DFT results

We ran r2SCAN on CoRuIr4 (Cmc21) and found that its net magnetic moment is 0.00 μB/atom.
We ran r2SCAN on PuRu2Si2 (I4/mmm) and found that its net magnetic moment is 0.00 μB/atom.
When ZnInF6 (R-3) is calculated with r2SCAN, the net magnetic moment is 0.12 μB/atom.
We ran r2SCAN+U on Cd2CrGa3O8 (R-3m) and found that its net magnetic moment is 0.00 μB/atom.
We ran r2SCAN+U on La12Ni6O25 (C222) and found that its net magnetic moment is 0.08 μB/atom.
We ran r2SCAN+U on Sr3Cr2O8 (C2) and found that its net magnetic moment is 0.15 μB/atom. Experimentally, Sr3Cr2O8 (monoclinic, orbitally ordered, C2/c) has a saturation moment per atom of 0.1515 μB (single crystal, in a saturating field, 1.5 K, pulsed high-field magnetisation).
When Pt4Ag (I4/mmm) is calculated with r2SCAN, the net magnetic moment is 0.24 μB/atom.
We ran r2SCAN on Cu11Mg4O15 (Pm) and found that its net magnetic moment is 0.00 μB/atom.
We ran r2SCAN on As3V5 (Pnma) and found that its net magnetic moment is 0.00 μB/atom.
When Cr3InTe3 (P63/m) is calculated with r2SCAN, the net magnetic moment is 0.00 μB/atom.
When Ca5Y (P2/m) is calculated with r2SCAN, the net magnetic moment is 0.00 μB/atom.
We ran r2SCAN on F9HgK3Na2 (P-3m1) and found that its net magnetic moment is 0.13 μB/atom.